## ordered Mg0.75Cd0.25O (P-43m, #215)
RPBE results
computed E_gap: 2.03 eV

## Hf3O8 (Cmmm, #65), (010) slab, 5.6 Å film
GGA-PBE results
computed E_gap: 0.00 eV

## wurtzite zinc(II) selenide, (11-20) slab, 10.1 Å film
revPBE+D3(BJ) results
computed E_gap: 2.02 eV
lab value: bulk ZnSe (wurtzite, P63mc): band gap = 2.8 eV (0 K, direct)

## PbMgSe2 (R-3m, #166)
GLLB-SC results
computed E_gap: 1.61 eV

## Ta2Se3S2 (C2/m)
LDA results
computed E_gap: 0.00 eV

## ZrSiC2 (R3m, #160)
HSE06@PBE results
computed E_gap: 1.81 eV

## MoSeTe (Cm, #8), isolated sheet, 2 layers
vdW-DF results
computed E_gap: 1.05 eV

## orthorhombic tridymite (SiO2) (C2221), (110) surface, 13.2 Å film
GGA-PBE results
computed E_gap: 1.56 eV
lab value: bulk SiO2 (amorphous, fused silica): band gap = 8.9 eV

## TaSi (P6_3/mmc, #194), (0001) slab, 14.8 Å film
r²SCAN results
computed E_gap: 0.00 eV

## KNaSe (F-43m, #216), (110) slab, 12.9 Å film
HSE06@PBE results
computed E_gap: 2.67 eV

## Au3Cd (Pm-3m, #221)
GGA-PBE results
computed E_gap: 0.00 eV

## beta-gallia, (100) slab, 11.9 Å film
revPBE results
computed E_gap: 2.32 eV
lab value: bulk Ga2O3 (β, C2/m): optical gap = 4.7 eV (single crystal, (100) face, UV transmission)

## SnSSe (P2/m, #10), isolated sheet, 5 layers
PBE0 results
computed E_gap: 2.10 eV
lab value: SnSSe (alloy, P-3m1): band gap = 1.59 eV (nanostructure, diffuse reflectance)

## AgCuAl (I4mm, #107), (100) slab, 11.0 Å film
r²SCAN results
computed E_gap: 0.00 eV

## Sc2Se2Te (R3m, #160), isolated sheet, 1 layer
rev-vdW-DF2 results
computed E_gap: 0.47 eV

## ordered Ge0.5Sn0.5O2 (P2_1, #4)
RPBE+D3 results
computed E_gap: 2.49 eV

## GaAlN2, (110) film, about 8 Å thick ({100} on the underlying cubic axes)
r²SCAN results
computed E_gap: 1.46 eV

## MgAg3, (100) surface slab, about 8 Å thick, with Cd for the outermost Mg
revPBE results
computed E_gap: 0.00 eV

## CdZn2SSe2 (Cm), (010) surface, 8.1 Å film
HSE06+D3(BJ) results
computed E_gap: 2.79 eV

## CeLaTeI2 (R3m), sheet, 2 layers
PBE+D3(BJ) results
computed E_gap: 0.00 eV

## Cs2PbSnIBr5 (Pmmm)
HSE03 results
computed E_gap: 1.06 eV

## AuGa (Pnma, #62), (100) slab, 9.3 Å film
GGA-PBE results
computed E_gap: 0.00 eV
lab value: bulk AuGa (B31, Pnma): band gap = 0 eV (a metal, no gap)

## W2HfTiO8 (Pmmm, #47)
LDA (VWN) results
computed E_gap: 0.00 eV

## ScInO3 (R-3), (0001) surface, 4.7 Å film
HSE results
computed E_gap: 3.64 eV